Calculated properties

GGA-PBEsol run on Li₄NbO₄ (space group I4/m), uniaxial strain ∥ [100]: +1.5% finished: average volume per atom = 11 Å^3/atom
GGA-PBEsol run on ordered Cd₀.₂₅Zn₀.₇₅O (space group Cm) finished: average volume per atom = 13 Å^3/atom
r²SCAN run on MgS (space group P3m1) finished: average volume per atom = 23 Å^3/atom [measured: MgS (Fm-3m): volume = 17.61 Å³/atom (diffraction)]
r²SCAN run on Mg₃Na₂P₂S (space group P4/mmm) finished: average volume per atom = 19 Å^3/atom
DFT-LDA run on Br₂Cr₂IP (space group Pmm2), moments aligned ferromagnetically finished: average volume per atom = 23 Å^3/atom
rev-vdW-DF2 run on MoReS₈Sn₂ (space group Pmm2), uniaxial strain ∥ [001]: +0.5% finished: average volume per atom = 21 Å^3/atom
PET-OMat-S (machine-learned potential) run on O₄RuW (space group P4̄2₁m), (001) biaxial strain, ε = +3% finished: average volume per atom = 12 Å^3/atom
GGA-PBE run on Ni3InBi (space group P-6m2) finished: average volume per atom = 17 Å^3/atom
GGA-PBEsol run on HfZrNb2O8 (space group Amm2), -2% biaxial strain in the (001) plane finished: average volume per atom = 10 Å^3/atom
MACE-MPA-0 (machine-learned potential) run on AsGa₇P₆ (space group Imm2) finished: average volume per atom = 21 Å^3/atom
r²SCAN run on Ru₂Si (space group Pnma), (100) biaxial strain, ε = +1% finished: average volume per atom = 13 Å^3/atom
MS2 run on wurtzite GaP finished: average volume per atom = 21 Å^3/atom [measured: GaP (F-43m): volume = 20.24 Å³/atom (diffraction)]
GGA-PBEsol run on Ag₂AlGaS₄ (space group I4̄), (001) biaxial strain, ε = +1.6% finished: average volume per atom = 21 Å^3/atom
GGA-PBE run on Al₃Cu₃MoW (space group Pmm2), uniaxial strain ∥ [100]: -0.8% finished: average volume per atom = 14 Å^3/atom
PBE+D3(BJ) run on S₂Ti (space group P3̄m1), (0001) biaxial strain, ε = -2.4% finished: average volume per atom = 17 Å^3/atom [measured: unstrained S2Ti (P-3m1): volume = 19.14 Å³/atom (diffraction)]
GGA-PBEsol run on Na₂O₆SbTa (space group Fm3̄m), P = 12 GPa finished: average volume per atom = 12 Å^3/atom
PET-OMat-S (machine-learned potential) run on Pb₂S₆ScTa (space group Fm3̄m) finished: average volume per atom = 24 Å^3/atom
DFT-LDA run on periclase (MgO) finished: average volume per atom = 9 Å^3/atom [measured: volume = 9.44 Å³/atom (diffraction)]
GFN1-xTB (tight binding) run on SnSi3 (space group P3m1), +3.6% uniaxial strain along [1-100] finished: average volume per atom = 25 Å^3/atom
GGA-PBE run on RuO2 (space group P42/mnm) finished: average volume per atom = 11 Å^3/atom [measured: volume = 10.45 Å³/atom (diffraction)]
Stillinger-Weber (force field) run on Hg3ZnTe4 (space group P-4m2), +1.2% biaxial strain in the (001) plane finished: average volume per atom = 33 Å^3/atom
GGA-PBEsol run on MoSi₆W₂ (space group Fmmm), uniaxial strain ∥ [001]: -0.75% finished: average volume per atom = 13 Å^3/atom
PBE+D3(BJ) run on ordered Ga₀.₅Al₀.₅Sb (space group R3m), P = 0.5 GPa finished: average volume per atom = 29 Å^3/atom
PET-OMat-S (machine-learned potential) run on CsCl-type HgMn finished: average volume per atom = 18 Å^3/atom [measured: volume = 18.38 Å³/atom (diffraction)]